At the r2SCAN level, TaGe2 in P6222 (-4.5% biaxial strain in the (10-10) plane) shows an average volume per atom of 15.1 Å^3/atom. In experiments on unstrained TaGe2 (P6222), the volume is 15.79 Å³/atom (diffraction).

At the PBEsol level, half-Heusler HfCoBi shows a bulk modulus K of 139 GPa.

According to PBE, 312 MAX phase Ti₃C₂Ge ((0001) plane strained biaxially by +1.2%) has a density of electronic states g(E) within roughly 0.4 eV on either side of the Fermi level of 0.324 states/eV per atom, a strain energy E_s of 4.177 meV per atom and a mean in-plane stress (negative in compression) of 4.556 GPa.

At the RPBE level, CuAu-ordered GaP₀.₅As₀.₅ shows a lowest zone-center optical phonon frequency (negative if imaginary) of 84.27 cm⁻¹.

At the RPBE level, A15 Nb₃Ge in Pm3̄n ((110) plane strained biaxially by -1%) shows a calculated band gap of 0.00 eV. When unstrained Nb3Ge (Pm-3n) is measured, the band gap is 0 eV (a metal, no gap).

According to PET-OMat-S (machine-learned potential), CoMnSSe in R3m (remark: doubtful) has a c44 of 34.74 GPa, a highest zone-center phonon frequency of the computed cell of 272.0 cm⁻¹, a ν_H of 0.320, a v_L (polycrystal) of 4.900 km/s, an aggregate shear-wave velocity V_S of 2.521 km/s and a Debye temperature derived from elastic moduli of 334.7 K.

At the PET-OMat-S (machine-learned potential) level, orthorhombic Ga4 Ta3 Zr3 in Amm2 ((001) plane strained biaxially by +0.8%) shows a strain energy E_s of 1.924 meV per atom and a mean in-plane stress (negative in compression) of 2.066 GPa.

According to PBE, an isolated sheet of Bi1 Ge1 In1 Te4 (in-plane strain: -0.5%, biaxial) (remark: doubtful: the k-points may have missed a band edge, or a crossing of bands) has an E_vac − E_VBM of 4.90 eV.

At the PBEsol level, monoclinic AlNbO₄ (+2.4% [100] uniaxial strain, lateral dimensions fixed) shows a calculated min. direct gap of 3.778 eV.

According to PET-MAD-S 1.6+D3(BJ) (machine-learned potential), CdHgI4 in P-4m2 has a formation enthalpy of -0.76 eV per atom.

According to HSE06, cubic BaSnO3 in Pm-3m has a calculated min. direct gap of 2.513 eV. When it is measured, the smallest direct gap is 3.1 eV (cubic perovskite, single crystal, optical transmission).

At the PBEsol level, cubic Ag1 Ga1 Li1 Pt1 in F4̄3m shows a formation enthalpy of -0.43 eV per atom.

At the PBE0@PBE level, monoclinic ordered Hf₀.₅Zr₀.₅O₂ in Pc shows a calculated min. direct gap of 6.915 eV.

According to EAM (force field), orthorhombic Mo2 Ta1 Ti1 in Imm2 ((100) plane strained biaxially by +2%) has a strain energy E_s of 11.12 meV per atom and a mean in-plane stress (negative in compression) of 5.293 GPa.

At the RPBE level, an isolated sheet of Ga1 S1 shows a lowest zone-center optical phonon frequency (negative if imaginary) of 70.88 cm⁻¹.

At the PBE+U level, trigonal Cr2 In1 Mo4 O17 in P3̄m1 shows an a-axis lattice constant of 5.515 Å and a lattice parameter c of 14.16 Å.

According to PET-MAD-S 1.6 (machine-learned potential), Al7P6As in R3m has a bulk modulus K of 78 GPa.

According to MACE-MPA-0 (machine-learned potential), Be4ReGa in F-43m has a bulk modulus K of 231 GPa.

According to GFN1-xTB (tight binding), monoclinic Ge2 Si1 in C2/m (pressurized to 2 GPa) has an average volume per atom of 22.9 Å^3/atom.

At the r2SCAN level, tetragonal Fe1 Mo1 Ni2 in P4/mmm (remark: doubtful: it includes the strain energy of another functional's geometry) shows a formation enthalpy of -0.01 eV per atom.

According to r2SCAN, monoclinic ordered Ge₀.₅Si₀.₅O₂ in C2 has a calculated band gap of 4.56 eV.

At the PET-OMAD-S (machine-learned potential) level, Ge4Sn in C2/m shows a formation enthalpy of 0.03 eV per atom.

At the LDA level, cubic In1 Pd1 Rb1 in F4̄3m (pressurized to 1.5 GPa) shows an average volume per atom of 26.9 Å^3/atom.

According to r2SCAN, trigonal Al3 P2 Sb1 in P3m1 has a Hill shear modulus of 43.52 GPa, an aggregate Young's modulus Y (VRH) of 109.4 GPa, a c11 of 139.6 GPa, a c12 of 44.42 GPa and a c13 of 37.95 GPa.

According to rSCAN, stage-1 LiC₆ ((0001) plane strained biaxially by +3%) has an average volume per atom of 8.8 Å^3/atom.

According to SevenNet-0 (machine-learned potential), trigonal Co8 Nb2 Ta1 Ti1 in P3m1 has a bulk modulus K of 212 GPa.

At the PBE level, monoclinic Fe3 Mn1 in C2/m (pressurized to 2 GPa) (remark: doubtful) shows a total magnetic moment per atom of 0.76 μ_B/atom.

At the PBE level, orthorhombic Ir2 O8 Ru1 Ti1 in Cmm2 shows a density of electronic states g(E) within roughly 0.4 eV on either side of the Fermi level of 0.499 states/eV per atom.

According to PBE, trigonal Mo1 N2 Nb1 in P3̄m1 ((101̄0) plane strained biaxially by -1.2%) has a lattice parameter c of 5.692 Å, a density ρ of 8.724 g/cc, an average nearest-neighbor distance ⟨d_NN⟩ of 2.185 Å, a smallest first-neighbour distance of molybdenum of 2.176 Å, a distance from Mo to its farthest first-shell neighbor of 2.181 Å and an ε_⊥ (normal to the (101̄0) plane) of 0.954 %.

According to RPBE, VWC in Pmn21 (+1.6% uniaxial strain along [100], other dimensions held) has a calculated band gap of 0.00 eV.

According to HSE06@PBE, cubic Cl6 Cs1 K1 Te1 in F4̄3m (+1% strain applied along the [110] axis) has a calculated band gap of 3.47 eV.

According to PBE, VNb2CN2 in C2/m (at 8 GPa) has a density of electronic states g(E) within roughly 0.4 eV on either side of the Fermi level of 0.503 states/eV per atom.